[HSE06] SnTa2O6 in C2/m: high-frequency dielectric constant = 4.57, refractive index = 2.14, optical anisotropy Δn = 0.186, electronic zero-frequency reflectivity R(0) = 0.131, electronic polarizability volume = 16.9 Å³ per formula unit [observed: SnTa2O6 (C2/c): refractive index 2.418 (at 589 nm, middle principal value)]
[r2SCAN] Bi2B8O15 in P21: high-frequency dielectric constant = 2.92, ionic dielectric constant = 4.17, refractive index = 1.71, optical anisotropy Δn = 0.140, electronic zero-frequency reflectivity R(0) = 0.069, electronic polarizability volume = 28.1 Å³ per formula unit
[HSE06] praseodymium cuprate in Cmce: high-frequency dielectric constant = 4.75, refractive index = 2.18, optical anisotropy Δn = 0.046, electronic zero-frequency reflectivity R(0) = 0.137, electronic polarizability volume = 12.4 Å³ per formula unit
[r2SCAN and HSE06] CuMg2F6 in P42/mnm: high-frequency dielectric constant = 2.10, ionic dielectric constant = 3.50, refractive index = 1.45, optical anisotropy Δn = 0.009, electronic zero-frequency reflectivity R(0) = 0.034, electronic polarizability volume = 6.30 Å³ per formula unit
[HSE06] NaSn2(AsO4)3 in R-3c: high-frequency dielectric constant = 2.79, refractive index = 1.67, optical anisotropy Δn = 0.015, electronic zero-frequency reflectivity R(0) = 0.063, electronic polarizability volume = 23.8 Å³ per formula unit
[HSE06] HoAgSe2 in P212121: high-frequency dielectric constant = 7.25, refractive index = 2.69, optical anisotropy Δn = 0.114, electronic zero-frequency reflectivity R(0) = 0.210, electronic polarizability volume = 15.8 Å³ per formula unit
[HSE06] thulium vanadate in I41/amd: high-frequency dielectric constant = 3.83, refractive index = 1.96, optical anisotropy Δn = 0.174, electronic zero-frequency reflectivity R(0) = 0.105, electronic polarizability volume = 8.88 Å³ per formula unit
[HSE06] AgTeO2(NO3) in Pbcn: high-frequency dielectric constant = 3.71, refractive index = 1.93, optical anisotropy Δn = 0.136, electronic zero-frequency reflectivity R(0) = 0.100, electronic polarizability volume = 11.9 Å³ per formula unit
[r2SCAN+U and HSE06] Sr2YNi2AlO7 in Ima2: high-frequency dielectric constant = 3.73, ionic dielectric constant = 10.1, refractive index = 1.93, optical anisotropy Δn = 0.090, electronic zero-frequency reflectivity R(0) = 0.101, electronic polarizability volume = 19.0 Å³ per formula unit
[r2SCAN and r2SCAN+rVV10] NaAlI4 in Pnma: high-frequency dielectric constant = 3.39, ionic dielectric constant = 3.11, refractive index = 1.84, optical anisotropy Δn = 0.020, electronic zero-frequency reflectivity R(0) = 0.087, electronic polarizability volume = 25.1 Å³ per formula unit
[r2SCAN and r2SCAN+rVV10] rhombohedral bismuth telluride: high-frequency dielectric constant = 24.2, ionic dielectric constant = 49.9, refractive index = 4.92, optical anisotropy Δn = 0.997, electronic zero-frequency reflectivity R(0) = 0.439, electronic polarizability volume = 37.1 Å³ per formula unit [observed: electronic permittivity 85 (in the basal plane), refractive index 9.2]
[HSE06] BeSe in P-3m1: high-frequency dielectric constant = 4.93, refractive index = 2.22, optical anisotropy Δn = 0.243, electronic zero-frequency reflectivity R(0) = 0.144, electronic polarizability volume = 4.99 Å³ per formula unit [observed: BeSe (F-43m): electronic permittivity 6.1]
[r2SCAN and r2SCAN+rVV10] MgAl2Te2Se2 in P1: high-frequency dielectric constant = 5.70, ionic dielectric constant = 2.39, refractive index = 2.39, optical anisotropy Δn = 0.069, electronic zero-frequency reflectivity R(0) = 0.168, electronic polarizability volume = 29.2 Å³ per formula unit
[HSE06] Sr2ScAlO5 in Ima2: high-frequency dielectric constant = 3.34, refractive index = 1.83, optical anisotropy Δn = 0.072, electronic zero-frequency reflectivity R(0) = 0.086, electronic polarizability volume = 12.9 Å³ per formula unit
[r2SCAN+rVV10 and HSE06] SrMn2Sb2 in P-3m1: high-frequency dielectric constant = 9.36, ionic dielectric constant = 3.69, refractive index = 3.06, optical anisotropy Δn = 0.003, electronic zero-frequency reflectivity R(0) = 0.257, electronic polarizability volume = 24.4 Å³ per formula unit
[r2SCAN] Cu2SiSe3 in Cc: high-frequency dielectric constant = 10.3, ionic dielectric constant = 1.94, refractive index = 3.21, optical anisotropy Δn = 0.242, electronic zero-frequency reflectivity R(0) = 0.276, electronic polarizability volume = 22.4 Å³ per formula unit